Simulation summary

Compound; Symmetry; System; Theory; Remark; Result; experiment
WMo₃Se₄Te₄; Pmm2; iron substitutional on molybdenum (Fe_{Mo}) (site 3 of 3), sublattice concentration 1/6; HSE12; -; "calculated widest gap near the Fermi level 0.859 eV; calculated gap between filled and empty levels 0.859 eV"; -
MgPt2Al; I4/mmm; (100) surface, 4.1 Å film; HSE03+SOC; doubtful; density of states within about 0.2 eV of the Fermi level 0.422 states/eV per atom; -
HfO₂; Pca2₁; (110) facet, thickness t = 10.9 Å; HSE; -; "mean distance to the nearest neighbour 2.040 Å; distance between the film's outermost nuclei 9.389 Å; shortest distance between two atoms 1.940 Å"; -
TiAu₂Al; P4/mmm; -; r²SCAN; -; volume 16.5 Å³ per atom; -
L12 Ni3Sn; Pm-3m; Ca substituting for Ni, 16.7% Ca; TM; -; density of states within about 0.4 eV of the Fermi level 0.793 states/eV per atom; -
SrS₃; Aea2; (100) facet, thickness t = 10.1 Å; optB88-vdW; -; ionization potential 4.73 eV; -
Mg₂CdZnTe₄; Pmm2; neutral tellurium vacancy defect (Vac_{Te}) (next to 2 Cd and 2 Mg), relative to the pure elements, supercell of 32 atoms; HSE; -; formation energy 3.08 eV; -
TiGa; P-1; neutral H interstitial, 32-atom cell, Ti-rich; GGA-PBEsol; doubtful: it relaxed to a cell whose proportions differ from the given one's by over 8%; formation energy -0.68 eV; -
Co3NiSi8; P4/mmm; Bi substituting for Si (next to 2 Co and 2 Ni), 1 in 32; HSE12; -; density of states within about 0.4 eV of the Fermi level 0.187 states/eV per atom; -
Bi3SbSeTe5; R3m; -; TASK; -; "calculated widest gap near the Fermi level 0.941 eV; calculated gap between filled and empty levels 0.941 eV"; -
CoPt₂Ni; P4/mmm; (110) facet, thickness t = 5.7 Å; MVS; -; net magnetic moment 1.00 μB per atom; -
Y3Pt; Pnma; (001) surface, 16.1 Å film; r2SCAN+rVV10; -; work function 3.48 eV; -
LaNiSb; P6₃/mmc; (11-20) facet, thickness t = 8.7 Å; MACE-MPA-0 (machine-learned potential); -; surface energy 1.01 J/m²; -
Ru₃NiAl₄; I4/mmm; manganese substitutional on nickel (Mn_{Ni}), sublattice concentration 1/4; GGA-PBEsol; -; "lattice constant a 4.181 Å; lattice constant c 11.82 Å; mean distance from the doped site to its 8 nearest neighbours 2.606 Å; change in volume per atom 0.646 %"; -
chalcopyrite CuInTe₂; -; -; HSE; -; "calculated widest gap near the Fermi level 1.030 eV; calculated gap between filled and empty levels 1.030 eV"; band gap 1.06 eV
Ti₂Co₃Ga; P-3m1; (10-10) facet, thickness t = 3.5 Å; WC; -; "density of states within about 0.2 eV of the Fermi level 1.031 states/eV per atom; spin polarisation near the Fermi level -10.19 %; largest spin moment on one atom 0.950 μB"; -